Computed values

formula & symmetry & functional & remark & result & experiment \\
\hline
cubic CuIn2S4 & Fd-3m & r2SCAN & - & colour CIELAB (L*) 45; colour CIELAB (a*) -5; colour CIELAB (b*) -11; colour CIELAB (C*) 12 & - \\
orthorhombic Sc3Co2Ge7 & Cmmm & r2SCAN & - & mean Bader basin volume (Sc) 11.7 Å³; mean Bader basin volume (Co) 14.0 Å³; mean Bader basin volume (Ge) 19.6 Å³ & - \\
monoclinic La2CoCu2 & C2/m & r2SCAN & metallic, and in good metals electrons carry most of the heat & bulk over shear modulus 3.53; longitudinal sound speed 3.32 km/s; transverse sound speed 1.51 km/s; mean sound speed 1.70 km/s; Debye temperature 180 K; minimum lattice thermal conductivity 0.45 W/(m K) & - \\
orthorhombic Mg2Ni2Al & Immm & r2SCAN & - & resistivity times mean free path along worst axis 16.0 ×10⁻¹⁶ Ω m² & - \\
trigonal Lu2O2S & P-3m1 & HSE06 & - & calculated least direct gap 4.24 eV; calculated band gap with spin-orbit coupling 4.12 eV & optical gap = 4.48 eV (at an unstated temperature, by diffuse reflectance, on a powder), band gap = 4.48 eV (powder, diffuse reflectance) \\
tetragonal Hf2IrAu & P4/mmm & r2SCAN & - & states at Fermi level with spin-orbit coupling 0.69 per eV per atom & - \\
monoclinic Na2DyTmSe4 & P2/m & r2SCAN+rVV10 & - & volume 24.7 Å³ per atom & - \\
trigonal RbLiReCl6 & P-31c & r2SCAN+rVV10 & - & mean electron mass 14.00 electron masses & - \\
KUSiO5(OH) & P21 & r2SCAN shifted to the HSE06 gap & - & refractive index at 589 nm (along b) 1.71; refractive index at 589 nm (nearly perpendicular to the bc plane) 1.72; refractive index at 589 nm (at 7° from c) 1.78 & - \\
orthorhombic CaSbO2Cl & Cmcm & r2SCAN & - & energy above hull 11 meV/atom; cohesive energy 4.60 eV/atom; density 4.42 g/cm³; formation energy with spin-orbit coupling -2.268 eV/atom & - \\
PbYInBr6 & P-31c & r2SCAN+rVV10 shifted to the HSE06 gap & - & refractive index at long wavelengths 2.05; electronic permittivity 4.18; refractive index at 589 nm 2.14; birefringence at long wavelengths 0.046; birefringence at 589 nm 0.051; Abbe number 14 & - \\
tetragonal MgZnPo2 & I-42d & HSE06 & - & calculated least direct gap 1.19 eV; calculated band gap with spin-orbit coupling 0.35 eV; calculated least direct gap with spin-orbit coupling 0.35 eV & - \\
KLiSrI4 & P21/m & r2SCAN+rVV10 & - & mean Bader basin volume (K) 23.6 Å³; mean Bader basin volume (Li) 3.8 Å³; mean Bader basin volume (Sr) 21.2 Å³; mean Bader basin volume (I) 55.2 Å³ & - \\
rhombohedral K2SrSnCl6 & R3 & r2SCAN+rVV10 & - & distance to the next valence band 1.52 eV & - \\
HfZn2 & P63/mmc & r2SCAN & - & states at Fermi level with spin-orbit coupling 0.22 per eV per atom; cohesive energy with spin-orbit coupling 3.27 eV/atom & - \\
CaAlF5 & P21/c & r2SCAN & - & electrons per atom (filled shells, Al 3p) 0.5; band centre from the valence band top (filled shells, Al 3p) -3.18 eV; electrons per atom (filled shells, F 2p) 5.7; band centre from the valence band top (filled shells, F 2p) -1.78 eV & - \\
rhombohedral Mg3Pd4As & R-3m & r2SCAN & - & interband ε2 (0.5 eV) 69; interband ε2 (0.75 eV) 43; interband ε2 (1 eV) 35; interband ε2 (1.25 eV) 25; interband ε2 (1.5 eV) 23; interband ε2 (2 eV) 15 & - \\
SrIrSb2 & Cmcm & r2SCAN+rVV10 & - & mean interband ε2 from 800 to 2500 nm 28 & - \\
monoclinic SiSeS & P2_1/c & r2SCAN+rVV10 & - & bulk modulus 17 GPa & - \\
tetragonal Pt4AgAu4 & I4/mmm & r2SCAN & - & elastic constant (C11) 236 GPa; elastic constant (C12) 157 GPa; elastic constant (C13) 178 GPa; elastic constant (C33) 224 GPa; elastic constant (C44) 66.7 GPa; elastic constant (C66) 21.5 GPa & - \\
Ba2SrZn2Ga2 & R-3m & r2SCAN+rVV10 & - & electrons per atom (filled shells, Ba 5p) 6.0; band centre from the Fermi level (filled shells, Ba 5p) -14.27 eV; electrons per atom (filled shells, Zn 3d) 10; band centre from the Fermi level (filled shells, Zn 3d) -7.30 eV; electrons per atom (filled shells, Ga 4s) 1.6; band centre from the Fermi level (filled shells, Ga 4s) -5.95 eV & - \\
tetragonal TiNiPt2 & I4/mmm & r2SCAN & - & states at Fermi level with spin-orbit coupling 0.56 per eV per atom; cohesive energy with spin-orbit coupling 5.67 eV/atom & - \\
rhombohedral KCmSe2 & R-3m & r2SCAN+rVV10 & - & hole mass (in the ab plane) 0.71 m_e; hole mass (along c) 3.3 m_e & - \\
tetragonal Zr3Rh & P4/mmm & r2SCAN & - & permittivity at 633 nm (ε1) -9.6; permittivity at 633 nm (ε2) 27 & - \\